Computed values

According to PET-OMat-S (machine-learned potential), In$_3$GaSb$_4$ (P$\bar{4}$3m) (remark: without LO-TO splitting) has a top zone-centre optical mode of 179 cm⁻¹. According to CHGNet 0.3.0 (machine-learned potential), an ultrathin sheet of CdI$_2$ (remark: without LO-TO splitting) has a top zone-centre optical mode of 110 cm⁻¹. According to GGA-PBEsol, Zn$_4$S$_3$Se (P3m1) (+1.5% biaxial strain parallel to (11$\bar{2}$0), zero out-of-plane strain) (remark: without LO-TO splitting) has a top zone-centre optical mode of 320 cm⁻¹. According to LDA, an ultrathin sheet of Sb$_2$SeTe$_2$ (+2.25% equibiaxial in-plane strain) (remark: without LO-TO splitting) has a top zone-centre optical mode of 178 cm⁻¹. According to PBE+D3(BJ), WMoS4 (P-6m2) (+3.6% uniaxial strain along [0001]) (remark: without LO-TO splitting) has a top zone-centre optical mode of 465 cm⁻¹. According to LDA, CaFCl (F-43m) (remark: without LO-TO splitting) has a top zone-centre optical mode of 280 cm⁻¹. According to GGA-PBEsol, ScAlN$_2$ (C2/m) (+1.6% biaxial strain parallel to (010), zero out-of-plane strain) (remark: without LO-TO splitting) has a top zone-centre optical mode of 685 cm⁻¹. At the SevenNet-l3i5 (machine-learned potential) level, BiNbO$_4$ (Cmmm) (remark: without LO-TO splitting) shows a top zone-centre optical mode of 708 cm⁻¹. In the lab, BiNbO4 (Pnna) shows a highest zone-centre phonon of 894 cm⁻¹ (powder, Raman scattering at room temperature). According to GFN1-xTB (tight binding), In$_3$P$_2$As (I$\bar{4}$m2) (remark: without LO-TO splitting) has a top zone-centre optical mode of 339 cm⁻¹. At the vdW-DF2 level, CdI2-type MgI$_2$ ((0001)-plane biaxial strain: +1.2%) (remark: without LO-TO splitting) shows a top zone-centre optical mode of 242 cm⁻¹. According to r²SCAN, WNi$_2$Al (Fm$\bar{3}$m) (remark: without LO-TO splitting) has a top zone-centre optical mode of 313 cm⁻¹. According to r2SCAN+D3(BJ)-ATM, YSi$_2$TaO$_8$ (I$\bar{4}$m2) (remark: without LO-TO splitting) has a top zone-centre optical mode of 1076 cm⁻¹. According to PET-OMAD-S (machine-learned potential), Ga$_5$BN$_4$Sb$_2$ (P3m1) (remark: without LO-TO splitting) has a top zone-centre optical mode of 975 cm⁻¹. According to GGA-PBEsol, Li$_2$WO$_4$ (Fd$\bar{3}$m) ((001)-plane biaxial strain: +2.4%) (remark: without LO-TO splitting) has a top zone-centre optical mode of 920 cm⁻¹. According to PBEsol+D3(BJ), ZnO (F$\bar{4}$3m) (remark: without LO-TO splitting) has a top zone-centre optical mode of 428 cm⁻¹. Measurements on ZnO (P63mc) find a highest zone-centre phonon of 551.7 cm⁻¹ (single crystal, 10 K, inelastic neutron scattering). According to PET-MAD-S 1.6 (machine-learned potential), tetragonal Pt$_2$Si (+2.4% biaxial strain parallel to (110), zero out-of-plane strain) (remark: doubtful; without LO-TO splitting) has a top zone-centre optical mode of 288 cm⁻¹. According to PET-OMat-S (machine-learned potential), V2SeP (P-6m2) (remark: without LO-TO splitting) has a top zone-centre optical mode of 364 cm⁻¹. At the r²SCAN level, ThB$_6$ (Pm$\bar{3}$m) ((001)-plane biaxial strain: -1.6%) (remark: without LO-TO splitting) shows a top zone-centre optical mode of 1386 cm⁻¹. At the PET-OMAD-S (machine-learned potential) level, InAlNSb (P3m1) (remark: without LO-TO splitting) shows a top zone-centre optical mode of 656 cm⁻¹. At the MACE-MPA-0 (machine-learned potential) level, WO$_3$ (Cmcm) (-3% uniaxial strain parallel to [100]) (remark: without LO-TO splitting) shows a top zone-centre optical mode of 862 cm⁻¹. According to GFN1-xTB (tight binding), In5BP6 (Cm) (remark: without LO-TO splitting) has a top zone-centre optical mode of 533 cm⁻¹. According to MACE-MPA-0 (machine-learned potential), Fe14CoNi (Cmmm) (remark: without LO-TO splitting) has a top zone-centre optical mode of 265 cm⁻¹. At the PET-OMat-S (machine-learned potential) level, SnGe$_4$S$_5$ (R3m) (remark: without LO-TO splitting) shows a top zone-centre optical mode of 281 cm⁻¹. At the MEAM (force field) level, hexagonal close-packed Rh (1.5 GPa) (remark: without LO-TO splitting) shows a top zone-centre optical mode of 323 cm⁻¹.